First-principles data

La3Mn2Fe3O12 (space group R3) / PBE+U / volume 12 Å³ per atom
rhombohedral LaFeO<sub>3</sub> (space group R-3c) / PBE+U / volume 12 Å³ per atom [lab value: LaFeO3 (Pnma): volume = 12.10 Å³/atom (50 K, diffraction)]
Ir<sub>3</sub>SbS<sub>4</sub> (space group Cc) / r2SCAN+rVV10 / volume 17 Å³ per atom
BaAu<sub>2</sub> (space group P6/mmm) / PBE / volume 29 Å³ per atom [lab value: volume = 27.44 Å³/atom (diffraction)]
Rb<sub>4</sub>Si<sub>2</sub>Se<sub>3</sub>S<sub>3</sub> (space group Cm) / r2SCAN+rVV10 / volume 31 Å³ per atom
NaB<sub>2</sub>F<sub>7</sub> (space group P2<sub>1</sub>), no spin / PBE / volume 15 Å³ per atom
CoNi<sub>3</sub>Al<sub>3</sub>Si (space group P1) / r2SCAN / volume 12 Å³ per atom
MgInCl<sub>3</sub> (space group P6<sub>3</sub>/mmc) / HSEsol / volume 25 Å³ per atom
Mn<sub>2</sub>O<sub>3</sub>F (space group Amm2) / r2SCAN+rVV10 / volume 10 Å³ per atom
LiNi<sub>3</sub>H<sub>4</sub> (space group Pm-3n) / r2SCAN / volume 7 Å³ per atom
KPdBi2 (space group P4/nmm) / PBE / volume 33 Å³ per atom
Ni<sub>4</sub>P (space group P-42<sub>1</sub>c) / PBE / volume 11 Å³ per atom
RuTe<sub>2</sub> (space group Pa-3) / r2SCAN / volume 22 Å³ per atom [lab value: volume = 21.75 Å³/atom (diffraction)]
TiNb2B4 (space group Immm) / PBE / volume 10 Å³ per atom
CrTe (space group P-3m1) / r2SCAN+rVV10 / volume 29 Å³ per atom [lab value: CrTe (P63/mmc): volume = 21.31 Å³/atom (diffraction)]
Ni<sub>2</sub>MnSe<sub>2</sub> (space group Immm) / r2SCAN / volume 18 Å³ per atom
LiMgPtAs (space group F-43m), no spin / r2SCAN / volume 16 Å³ per atom
Rb<sub>2</sub>BeP<sub>2</sub> (space group Cmc2<sub>1</sub>) / r2SCAN+rVV10 / volume 25 Å³ per atom
Cs<sub>2</sub>Cr<sub>3</sub>S<sub>4</sub> (space group Fmm2) / PBE / volume 28 Å³ per atom
BaAg<sub>2</sub>TiSe<sub>4</sub> (space group P2/c) / PBEsol / volume 28 Å³ per atom
GdNi2 (space group Fd-3m) / r2SCAN / volume 15 Å³ per atom
tetragonal MgF<sub>2</sub> / r2SCAN / volume 11 Å³ per atom [lab value: volume = 10.87 Å³/atom (diffraction)]
Ca<sub>2</sub>Co<sub>3</sub>Fe<sub>2</sub>O<sub>10</sub> (space group P1) / r2SCAN / volume 11 Å³ per atom
Ag<sub>3</sub>O<sub>4</sub> (space group Fm-3m) / PBE / volume 17 Å³ per atom [lab value: Ag3O4 (P21/c): volume = 12.84 Å³/atom (diffraction)]
NaGe<sub>2</sub>N<sub>3</sub> (space group Cc) / r2SCAN / volume 12 Å³ per atom
Fe<sub>2</sub>O(PO<sub>4</sub>) (space group I4<sub>1</sub>md) / r2SCAN / volume 11 Å³ per atom [lab value: Fe2O(PO4) (I41/amd): volume = 11.08 Å³/atom (293 K, diffraction)]
CePt<sub>3</sub>Al<sub>2</sub> (space group P6/mmm) / PBE / volume 18 Å³ per atom [lab value: volume = 17.75 Å³/atom (diffraction)]
KAu<sub>3</sub>S<sub>2</sub> (space group P-3m1) / HSE06 / volume 30 Å³ per atom
ThTe (space group P-6m2) / r2SCAN / volume 32 Å³ per atom [lab value: ThTe (Pm-3m): volume = 28.27 Å³/atom (diffraction)]
zircon-type PrVO<sub>4</sub> / r2SCAN / volume 15 Å³ per atom
LaCo<sub>8</sub>BeSi<sub>4</sub> (space group I4/mcm) / r2SCAN / volume 12 Å³ per atom
MgClF (space group Pmmn) / r2SCAN / volume 18 Å³ per atom